Computed values

Q: What does PET-MAD-S 1.6 (machine-learned potential) give for BaGeMoO6 [P312]?
A: The modulus of rigidity (Hill average) is 37.33 GPa, the E_Hill is 99.76 GPa, the C11 is 216.7 GPa, the C12 is 113.7 GPa, the C13 is 56.64 GPa and the C33 is 109.4 GPa.

Q: What does MACE-MPA-0 (machine-learned potential) give for CdMnTi2O6 [R3, #146]?
A: The modulus of rigidity (Hill average) is 56.19 GPa, the E_Hill is 151.3 GPa, the C11 is 283.6 GPa, the C12 is 145.0 GPa, the C13 is 103.2 GPa and the C33 is 230.4 GPa.

Task: estimate the MACE-MPA-0 (machine-learned potential) result for NbCo6Ge6 [P6/mmm, #191].
Answer: modulus of rigidity (Hill average) 77.04 GPa, E_Hill 201.8 GPa, C11 281.9 GPa, C12 129.7 GPa, C13 100.3 GPa and C33 368.8 GPa

Task: estimate the MACE-MPA-0 (machine-learned potential) result for Fe2Au3 [I4/mmm, #139].
Answer: modulus of rigidity (Hill average) 41.15 GPa, E_Hill 112.6 GPa, C11 201.8 GPa, C12 106.3 GPa, C13 122.0 GPa and C33 171.9 GPa

Q: What does PET-OMat-S (machine-learned potential) give for PtCuGa2 [P4/mmm, #123]?
A: The modulus of rigidity (Hill average) is 17.84 GPa, the E_Hill is 51.04 GPa, the C11 is 122.6 GPa, the C12 is 118.3 GPa, the C13 is 110.0 GPa and the C33 is 199.0 GPa.

Task: estimate the MACE-MPA-0 (machine-learned potential) result for CaNbO2S [P4/mmm, #123].
Answer: modulus of rigidity (Hill average) 43.14 GPa, E_Hill 117.3 GPa, C11 334.2 GPa, C12 100.7 GPa, C13 57.82 GPa and C33 205.1 GPa

Task: estimate the LDA result for Sn5Si3 [P-43m, #215] (on the lattice of Sn5Ge3).
Answer: modulus of rigidity (Hill average) 36.00 GPa, E_Hill 86.54 GPa, C11 84.66 GPa, C12 30.26 GPa, C44 43.43 GPa and Poisson's ratio (Voigt–Reuss–Hill average) 0.202

Q: What does optB88-vdW give for rock-salt sodium fluoride [Fm-3m, #225]?
A: The modulus of rigidity (Hill average) is 34.05 GPa, the E_Hill is 83.03 GPa, the C11 is 112.0 GPa, the C12 is 17.96 GPa and the C44 is 27.38 GPa.
As measured, it has a shear modulus of 31.2 GPa (isotropic average of measured elastic constants), a Young's modulus of 79.01 GPa (single crystal), a C11 of 97.1 GPa (single crystal), a C12 of 23.8 GPa (NaCl type, single crystal, 300 K) and a C44 of 28.1 GPa (295 K).

Task: estimate the PET-MAD-S 1.6 (machine-learned potential) result for Y4GaN5 [R-3m, #166].
Answer: modulus of rigidity (Hill average) 84.00 GPa, E_Hill 214.0 GPa, C11 285.4 GPa, C12 114.8 GPa, C13 76.44 GPa and C33 314.3 GPa

Q: What does r²SCAN+D3(BJ) give for tetragonal AIS?
A: The modulus of rigidity (Hill average) is 13.92 GPa, the E_Hill is 38.87 GPa, the C11 is 73.35 GPa, the C12 is 57.05 GPa and the C13 is 56.61 GPa.

Q: What does PET-OMat-S (machine-learned potential) give for In3Al3P2As4 [Cm, #8]?
A: The modulus of rigidity (Hill average) is 33.47 GPa and the E_Hill is 84.76 GPa.

Task: estimate the MACE-MPA-0 (machine-learned potential) result for ScBi2AlO6 [R-3, #148].
Answer: modulus of rigidity (Hill average) 65.22 GPa, E_Hill 160.6 GPa, C11 216.8 GPa, C12 76.10 GPa, C13 30.23 GPa and C33 197.0 GPa

Q: What does PET-MAD-S 1.6 (machine-learned potential) give for CsRbGe2Cl6 [Pm, #6]?
A: The modulus of rigidity (Hill average) is 4.46 GPa, the E_Hill is 11.73 GPa, the Poisson's ratio (Voigt–Reuss–Hill average) is 0.317, the isotropic aggregate VP is 2.393 km/s, the transverse sound velocity vt of the polycrystalline aggregate is 1.239 km/s and the Debye temperature from elastic constants is 128.8 K.

Task: estimate the PBEsol result for In3P2As [P3m1, #156].
Answer: modulus of rigidity (Hill average) 30.38 GPa, E_Hill 78.51 GPa, C11 110.2 GPa, C12 43.03 GPa, C13 35.64 GPa and C33 117.5 GPa

Q: What does PBEsol give for Hg3S2Se [I-4m2] (on the lattice of Cd3S2Se) (remark: doubtful)?
A: The modulus of rigidity (Hill average) is 12.62 GPa, the E_Hill is 35.58 GPa, the C11 is 89.65 GPa, the C12 is 46.54 GPa, the C13 is 60.71 GPa and the C33 is 74.10 GPa.

Task: estimate the PET-OMat-S (machine-learned potential) result for Fe6GaSn [P-6m2].
Answer: modulus of rigidity (Hill average) 56.40 GPa, E_Hill 145.5 GPa, C11 186.8 GPa, C12 80.86 GPa, C13 67.26 GPa and C33 234.3 GPa

Q: What does PET-OMAD-S (machine-learned potential) give for TaNbW2 [C2/m, #12] (C2/m order with 67% unlike pairs)?
A: The modulus of rigidity (Hill average) is 64.58 GPa, the E_Hill is 176.8 GPa, the maximum zone-centre vibrational frequency of the computational cell is 248.7 1/cm and the E − E(C2/m order, 44% unlike pairs) is 0.734 meV/atom.

Task: estimate the PET-MAD-S 1.6 (machine-learned potential) result for Cd3Zn2S3Se2 [Cm, #8].
Answer: modulus of rigidity (Hill average) 21.20 GPa, E_Hill 56.90 GPa, Poisson's ratio (Voigt–Reuss–Hill average) 0.342, isotropic aggregate VP 4.210 km/s, transverse sound velocity vt of the polycrystalline aggregate 2.064 km/s and Debye temperature from elastic constants 239.0 K

Task: estimate the PBEsol result for GaAl2As3 [P3m1, #156].
Answer: modulus of rigidity (Hill average) 40.62 GPa and E_Hill 102.4 GPa

Q: What does rigid-ion Morse (force field) give for Sr2TiSnO6 [P4/mmm, #123]?
A: The modulus of rigidity (Hill average) is 95.42 GPa, the E_Hill is 239.0 GPa, the C11 is 270.9 GPa, the C12 is 102.6 GPa, the C13 is 105.8 GPa and the C33 is 278.1 GPa.

Q: What does PET-OMAD-S (machine-learned potential) give for TaNbW2Se8 [Pm]?
A: The modulus of rigidity (Hill average) is 68.89 GPa, the E_Hill is 163.4 GPa, the Poisson's ratio (Voigt–Reuss–Hill average) is 0.186, the isotropic aggregate VP is 4.485 km/s, the transverse sound velocity vt of the polycrystalline aggregate is 2.785 km/s and the Debye temperature from elastic constants is 337.7 K.

Task: estimate the PET-MAD-S 1.6 (machine-learned potential) result for LiAsSe2 [C2/m, #12] (started as P-1).
Answer: modulus of rigidity (Hill average) 14.80 GPa, E_Hill 36.18 GPa, energy difference ΔE with respect to the C2/m phase 0.00 meV/atom, Poisson's ratio (Voigt–Reuss–Hill average) 0.222, isotropic aggregate VP 3.055 km/s and transverse sound velocity vt of the polycrystalline aggregate 1.826 km/s

Q: What does PET-MAD-S 1.6 (machine-learned potential) give for ZnHgS2 [P4/mmm, #123]?
A: The modulus of rigidity (Hill average) is 30.01 GPa, the E_Hill is 80.39 GPa, the C11 is 128.4 GPa, the C12 is 54.30 GPa, the C13 is 66.00 GPa and the C33 is 120.1 GPa.

Task: estimate the r²SCAN result for ScInN2 [P4/mmm, #123].
Answer: modulus of rigidity (Hill average) 126.6 GPa, E_Hill 313.1 GPa, C11 395.1 GPa, C12 76.44 GPa and C13 131.7 GPa